| Compound | Space group | Case | experiment | Functional | Remark | Result |
|---|---|---|---|---|---|---|
| Au6Ga | R-3, #148 | at 5 GPa | - | DFT (r2SCAN) | - | density of states within about 0.2 eV of the Fermi level 0.307 states/eV per atom |
| LaClAt2 | R3m, #160 | - | - | WC | - | hole mass (harmonic mean over directions) 0.537 m_e |
| Al2TeSe | P63mc, #186 | - | - | SOGGA11-X | - | calculated band gap 3.4 eV |
| MgGeF6 | P-31c, #163 | - | - | BEEF-vdW | doubtful | hole mass (harmonic mean over directions) 7.708 m_e |
| MnFePd2 | I4/mmm, #139 | on the lattice of TiFePd2 | - | PBEsol+SOC | - | net moment 1.9 μB per atom |
| In2CoNiBi2 | R3m, #160 | - | - | DFT (PBEsol) | - | density of states within about 0.2 eV of the Fermi level 0.498 states/eV per atom |
| Na6Si2O7 | P2/c, #13 | - | - | SevenNet-0 (machine-learned potential) | - | shear modulus (Hill average) 24.44 GPa; Young's modulus (Hill average) 62.79 GPa; Poisson's ratio (Hill average) 0.284; longitudinal speed of sound in a polycrystal 5.724 km/s; transverse speed of sound in a polycrystal 3.142 km/s; elastic Debye temperature 436.0 K |
| FeAl4 | I4/m, #87 | - | - | PET-OMat-S (machine-learned potential) | - | energy of formation -0.1 eV per atom |
| VBBiO | P4/nmm, #129 | - | - | DFT (PBEsol) | - | energy of formation -0.2 eV per atom |
| Sc6Sb4SeS | C2 | - | - | DFT (r2SCAN) | - | mean distance from the Sb site to its 6 nearest neighbours 2.895 Å |
| Cs2BaTe2 | Ibam, #72 | on the lattice of Cs2PbTe2 | - | DFT (PBEsol) | - | hole mass (harmonic mean over directions) 0.994 m_e |
| NbVInC | P-3m1, #164 | - | - | PBEsol+DMFT | - | largest lasting moment of a d shell in the paramagnet 0.219 μB; largest instantaneous moment of a d shell 1.821 μB; mass enhancement of the quasiparticles 1.199 |
| KRb5Au2Br4 | C2/m | - | - | DFT (r2SCAN) | doubtful | hole mass (harmonic mean over directions) 2.612 m_e |
| Ti3Sn | Pm-3m, #221 | - | - | r2SCAN+SOC | doubtful | mean Fermi velocity 1.861 10⁵ m/s |
| Cr2TiW2N5 | P3m1, #156 | - | - | DFT (r2SCAN) | - | calculated band gap 0.0 eV |
| NpAsTe | P4/nmm | +1% uniaxial strain along [001] | - | BEEF-vdW | - | net moment 1.2 μB per atom |
| Cs2RbAgF6 | Fm-3m, #225 | - | - | MS-B86bl | doubtful: the average over energy may be far from the value at the Fermi level itself, and can even change the other way | density of states within about 0.2 eV of the Fermi level 1.060 states/eV per atom |
| K6O2ClBr | Cmmm | - | - | DFT (LDA) | doubtful: it includes the strain energy of another functional's geometry | energy of formation -1.6 eV per atom |
| NiCu6Ge | P-6m2, #187 | on the lattice of PdCu6Ge | - | DFT (PBEsol) | - | density of states within about 0.2 eV of the Fermi level 0.366 states/eV per atom |
| Pd3Fe | P63/mmc, #194 | - | - | PET-OMat-S (machine-learned potential) | - | elastic constant C44 27.45 GPa; Poisson's ratio (Hill average) 0.368; longitudinal speed of sound in a polycrystal 4.377 km/s; transverse speed of sound in a polycrystal 1.998 km/s; elastic Debye temperature 273.7 K |
| Ge2SnS3 | Pmmn | - | - | hybrid DFT (HSE06) | doubtful: it includes the strain energy of another functional's geometry | energy of formation -0.2 eV per atom |
| YRu | Pm-3m, #221 | - | - | hybrid DFT (HSE06) | - | density of states within about 0.2 eV of the Fermi level 0.488 states/eV per atom; mean Fermi velocity 9.156 10⁵ m/s; shear modulus (Hill average) 55.63 GPa; Young's modulus (Hill average) 144.7 GPa; elastic constant C11 230.0 GPa; elastic constant C12 66.01 GPa |
| Ta2Co3NiSi4 | P-4m2, #115 | on the lattice of Hf2Co3NiSi4 | - | DFT (LDA) | - | calculated band gap 0.0 eV |
| Pb4O2TeSe | Amm2, #38 | - | - | MACE-MPA-0 (machine-learned potential) | - | energy of formation -0.7 eV per atom |
| KCu4Bi3 | P4/mmm | - | - | PET-OMat-S (machine-learned potential) | without LO-TO splitting | top optical phonon 161 cm⁻¹ |
| Pt2Pd3Si4 | P3m1, #156 | at 10 GPa | - | PBEsol+SOC | - | density of states within about 0.2 eV of the Fermi level 0.357 states/eV per atom |
| Nb3Co3GeSi2 | P-6 | - | - | PET-OMat-S (machine-learned potential) | - | elastic constant C44 124.9 GPa; Poisson's ratio (Hill average) 0.297; longitudinal speed of sound in a polycrystal 6.356 km/s; transverse speed of sound in a polycrystal 3.415 km/s; elastic Debye temperature 472.8 K |
| NaAlTiSe4 | I-4, #82 | - | - | SCAN | doubtful | hole mass (harmonic mean over directions) 1.746 m_e |
| Rb2UO4 | I4/mmm, #139 | - | - | r2SCAN+D3(BJ) | - | lowest optical phonon at the zone centre (negative if imaginary) 80.40 cm⁻¹; mean electronic relative permittivity 3.640; long-wavelength refractive index (mean over directions) 1.908; birefringence (extraordinary less ordinary index) -0.230 |
| BiInO3 | Pna21 | +0.8% uniaxial strain along [010] | unstrained BiInO3 (Pna21): volume 13.99 Å³/atom (diffraction) | DFT (PBEsol) | - | volume 14 Å³ per atom |
| Ga3AlN4 | P3m1, #156 | -0.8% uniaxial strain along [0001] | - | GLLB-SC | - | mean electron mass 0.23 electron masses |
| InAl6P7 | R3m, #160 | +2% uniaxial strain along [11-20] | - | hybrid DFT (HSE06) | - | calculated band gap 1.6 eV |